DFT results

formula	space group	case	method	remark	theoretical band-gap energy [eV]	measured
C<sub>16</sub>H<sub>10</sub>HgN<sub>4</sub>S<sub>4</sub>	C2	P = 3 GPa	rVV10	-	1.9	-
KTlAu<sub>2</sub>I<sub>4</sub>	I222	biaxially strained by -1.2% in the (010) plane	PBEsol	-	1.9	-
V<sub>9</sub>Cu	Cmmm	-	AM05	-	0.0	-
Cs<sub>2</sub>GeCl<sub>3</sub>Br	I4mm	-	evGW0@r2SCAN	-	3.0	-
Mg6MnAs2	P-62m	+1.5% uniaxial strain along [0001], other dimensions held	HSE06	-	0.0	-
beta-indium monoselenide	P6<sub>3</sub>/mmc	ε_[0001] = +1%, uniaxial	rVV10	doubtful: the gap is so narrow that the bands may be crossed or inverted	0.0	unstrained InSe (P63/mmc): band gap 1.34 eV (12 K, photoluminescence)
TiSn<sub>2</sub>S<sub>2</sub>Te<sub>2</sub>Se<sub>2</sub>	C2/m	biaxially strained by -3% in the (100) plane	HSE06+D3(BJ)	-	0.0	-
Ti<sub>3</sub>HfSSe<sub>7</sub>	Cm	constrained to the Sn<sub>3</sub>HfSSe<sub>7</sub> lattice	HISS	doubtful: the cells may differ in a second way, such as a distortion that only some of them made, so their differences needn't come from the stated change	1.2	-
SrTiO3	R3m	-	PBEsol+U	doubtful	2.2	SrTiO3 (cubic perovskite, Pm-3m): band gap 3.1 eV
Al<sub>3</sub>Sc<sub>2</sub>In<sub>2</sub>N<sub>7</sub>	I4/mmm	biaxially strained by +1.5% in the (001) plane	B1WC	-	1.8	-
Zr3TaSn2	P-3m1	-	HSE06	-	0.0	-
Pb3SnSeTe2S	Pmm2	-	evGW0@r2SCAN	doubtful: the k-points may have missed a band edge, or a crossing of bands	0.5	-